compound, space group, case, functional, remark, result, experimental value
MgGeP2, I-42d, temperature: 300, DFT-PBEsol, -, lattice thermal conductivity in its best direction at 300 K by the Boltzmann equation in PBEsol 17.61 W/(m K); mean lattice thermal conductivity with one isotope of each element at 300 K by the Boltzmann equation in PBEsol 17.00 W/(m K); share of the heat-carrying phonons' scattering that is by four-phonon collisions at 300 K by the Boltzmann equation in PBEsol 8.3 %; free path beyond which half of the heat is carried at 300 K by the Boltzmann equation in PBEsol 155.1 nm; lattice thermal conductivity along a at 300 K by the Boltzmann equation in PBEsol 15.72 W/(m K); lattice thermal conductivity along b at 300 K by the Boltzmann equation in PBEsol 15.72 W/(m K), -
Ba2LuNbO6, Fm-3m, -, hybrid DFT (HSE06), -, computed band gap 4.53 eV, -
W3Si4, I4/mmm, -, DFT (r2SCAN), -, volume 13.7 Å³ per atom, -
KInS2, P63/mmc, -, r²SCAN+rVV10, -, volume 23.6 Å³ per atom, KInS2 (C2/c): volume 27.91 Å³/atom (diffraction)
zinc-blende CdSe, F-43m, -, PBEsol with ACBN0's U's, -, computed band gap by ACBN0 1.78 eV, "band gap 1.7 eV (zincblende, 300 K)"
perovskite CaTiO3, Pnma, -, "HSE06, on the structure from r²SCANh, of the electrons alone, at long wavelengths", -, refractive index in HSE06 2.244; birefringence in HSE06 0.008, "refractive index 2.33 (orthorhombic, at 589 nm), size of the birefringence 0.017 (perovskite, at 589 nm)"
GeSe2, Fd-3m, -, DFT (r2SCAN), -, net moment 0.00 μB per atom, -
CuBe2GaS4, I-42m, -, "AMSET without the carriers' screening of phonons (r²SCAN's bands fitted to HSE06's, with spin-orbit coupling)", -, mobility of holes at 600 K by AMSET 17 cm²/(V s); peak power factor with holes at 600 K by AMSET 13.6 μW/(cm K²); Seebeck coefficient with 10¹⁹ holes per cm³ at 600 K by AMSET 456 μV/K; peak figure of merit with holes at 600 K for an assumed lattice 0.56; mobility of holes at 600 K by AMSET along the second-best axis 17 cm²/(V s); rate at which polar phonons scatter holes in the pure crystal at 600 K 112.8 per ps, -
Li3Co2GaO6, C2/m, -, r²SCAN+U, -, computed least direct gap 3.30 eV; computed band gap with spin-orbit coupling 3.20 eV, -
In3AlBi4, P-43m, -, r²SCAN+rVV10, -, energy of formation -0.02 eV per atom, -
YAlSe3, Pnma, -, DFT (r2SCAN), -, volume 21.4 Å³ per atom, -
ZrCuSn, Pnma, -, DFT (r2SCAN), -, phonon-limited resistivity at 300 K along the best direction in r2SCAN 20.76 μΩ cm; ratio of the highest to the lowest resistivity by direction in r2SCAN 2.15; phonon-limited resistivity at 77 K by Ziman's formula in r2SCAN 5.50 μΩ cm; rise of the phonon-limited resistivity with temperature at 300 K in r2SCAN 0.355 % per K; Drude lifetime of the electrons at 300 K in r2SCAN 14.9 fs; plasma energy in r2SCAN 3.21 eV, -
Y3SnC, Pm-3m, -, "the Boltzmann equation for a metal (on r²SCAN's electron-phonon coupling, with PBEsol's spin-orbit correction)", -, "mean free path of electrons at 300 K in r2SCAN, with any correction for spin-orbit coupling 7.0 nm; phonon-limited resistivity at 300 K in r2SCAN, with any correction for spin-orbit coupling 33.79 μΩ cm; resistivity at 300 K of a square wire 8 nm wide in r2SCAN, with any correction for spin-orbit coupling 69.5 μΩ cm; Drude lifetime of the electrons at 300 K in r2SCAN, with any correction for spin-orbit coupling 14.8 fs; ratio of the highest to the lowest resistivity by direction 1.00; phonon-limited resistivity at 300 K along the best direction 33.79 μΩ cm", -
AgZn2GaSe4, I-42m, -, r²SCAN+rVV10, -, net moment 0.00 μB per atom, -
Cu2B2SeS3, C2, -, DFT (r2SCAN), -, volume 14.7 Å³ per atom, -
BiSe2, C2/m, -, "HSE06, with r²SCAN's spin-orbit correction", -, computed band gap in the photodiode 0.77 eV, -
Y8C3O, R-3m, -, linear response in r²SCAN, -, electron-phonon coupling λ 0.28, -
Sc2Hf3Ge4, P21/c, -, DFT (r2SCAN), -, energy of formation -0.83 eV per atom, -
BaAuIn2Sn, I4mm, -, "r²SCAN+rVV10, with independent particles", -, film's extinction coefficient k at 193 nm 1.71; film's refractive index n at 193 nm 0.78, -
Cs2BeO2, P2_1/c, -, r²SCAN+rVV10, -, density 4.80 g/cm³; energy above competing phases -14 meV/atom; cohesive energy 4.25 eV/atom, -
SrPtGe, P213, -, DFT (r2SCAN), -, width of the hyperbolic range of photon energy 0.00 eV; chroma C* 4; lightness L* 74; redness a* 4; yellowness b* -2; least plasma energy over polarisations 2.73 eV, -
alpha-Y2TiO5, -, -, BSE on r²SCAN, -, linear dichroism of the O K edge 3.02 Mb; depth of the O K edge's first peak under the conduction band by the Bethe-Salpeter equation 1.9 eV, -
scheelite-type EuMoO4, -, -, r²SCAN+U, -, largest atomic moment 6.50 μB; magnetisation 0.99 T; size of the spin polarisation at Fermi level 100 %; lead of parallel spins over the best other order 29 meV per magnetic atom, -
Li3VO4, Pmn21, (010) surface, r²SCAN+rVV10, -, surface energy 0.62 J/m², -
Pb2OSe, C2/c, -, DD-r²SCANH with spin-orbit coupling, -, computed band gap 1.12 eV, -
MgHgSe2, I-42d, -, r²SCANh, without LO-TO splitting, top optical phonon 290 cm⁻¹, -
MAX-phase Ti2AlN, -, -, DFT (r2SCAN), -, ratio of the second-greatest to the greatest of the three principal plasma energies 1; share of sunlight that a flat surface absorbs 47 %; transmittance of daylight through a film 10 nm thick 24 %; plasmonic quality −ε1/ε2 at 633 nm 0.00; reflectance at 633 nm 43 %; contrast of the reflectance between polarisations at 633 nm 7 points, -
LaTeF, P6_3/mmc, -, DFT (r2SCAN), -, density 6.49 g/cm³; energy above competing phases 9 meV/atom; cohesive energy 5.41 eV/atom, -
K5CoO2Se, P4/mmm, -, HSE06 with independent particles, -, electronic permittivity by independent particles on HSE06's bands 3.26; absorption coefficient at 193 nm on HSE06's bands 53.67 per μm, -
RbSmS2, R-3m, -, r²SCAN+rVV10, -, bulk modulus 47 GPa, -
Y3GaO6, Cmc2_1, -, DFT (r2SCAN), -, lattice thermal conductivity along a at 300 K by the Boltzmann equation in r2SCAN 5.61 W/(m K); lattice thermal conductivity along b at 300 K by the Boltzmann equation in r2SCAN 4.38 W/(m K); lattice thermal conductivity along c at 300 K by the Boltzmann equation in r2SCAN 7.27 W/(m K); free path beyond which half of the heat is carried at 300 K by the Boltzmann equation in r2SCAN 51.3 nm; mean lattice thermal conductivity with one isotope of each element at 300 K by the Boltzmann equation in r2SCAN 5.76 W/(m K); share of the heat-carrying phonons' scattering that is by four-phonon collisions at 300 K by the Boltzmann equation in r2SCAN 4.3 %, -
Cu2MgSiS4, Pmn21, -, DFT (r2SCAN), -, density 3.43 g/cm³; energy above competing phases 2 meV/atom; cohesive energy 4.09 eV/atom, "density 3.392 g/cm³ (orthorhombic, from X-ray cell)"